Simulation summary

formula & symmetry & case & observed & theory & remark & result \\
\hline
zinc-blende ZnSe & F-43m & - & zone-centre TO phonon 215 cm⁻¹ (infrared absorption maximum) & PET-MAD, harmonic, on a structure that the potential relaxed and DFT didn't & - & TO phonon at Γ 208 cm⁻¹ \\
LaFe4Sb12 & #204 & - & longitudinal speed of sound 4.6 km/s (skutterudite, 298 K, 99% dense), transverse speed of sound 2.71 km/s (skutterudite, 298 K, 99% dense), Debye temperature 305 K & PBE+D3 & - & longitudinal speed of sound 4.72 km/s; transverse speed of sound 2.77 km/s; Debye temperature 324 K \\
orthorhombic dysprosium orthoferrite & - & - & volume 11.31 Å³/atom (293 K, diffraction) & BLYP & - & volume 11.8 Å³/atom \\
indium(III) bromide (InBr3) & #12 & - & volume 30.33 Å³/atom (diffraction) & AM05 & it relaxed far from the starting structure & volume 52.2 Å³/atom \\
potassium tetracyanomercurate (K2Hg(CN)4) & #227 & - & - & HSEsol & - & bulk modulus 16 GPa \\
Cs2Ag2TiS4 & #132 & using the r2SCAN-rVV10 relaxed structure & band gap 2.44 eV (optical absorption) & PBE0 & - & calculated band gap 3.07 eV \\
iron pyroborate (Fe2B2O5) & #2 & - & band gap 3.6 eV (absorption edge from diffuse reflectance) & HSE & - & calculated band gap 3.50 eV \\
PbAlO(BO3) & #62 & - & volume 11.33 Å³/atom (diffraction) & GGA-PBE & - & volume 12.1 Å³/atom \\
C15 ZrV2 & #227 & - & - & revPBE+D3 & - & net moment 0.00 μB/atom \\
Ba2GdInSe5 & #36 & using the r2SCAN-rVV10 relaxed structure & band gap 2.24 eV (diffuse reflectance) & LAK & - & calculated band gap 1.91 eV \\
CaI2 & P-3m1 & - & - & optB86b-vdW & - & volume 39.7 Å³/atom \\
rock-salt cobalt(II) oxide & #225 & - & highest zone-centre phonon 335.7 cm⁻¹ (rocksalt, paramagnetic, single crystal, 295 K, infrared reflectivity) & vdW-DF3-opt2 & without LO-TO splitting & top optical phonon 374 cm-1 \\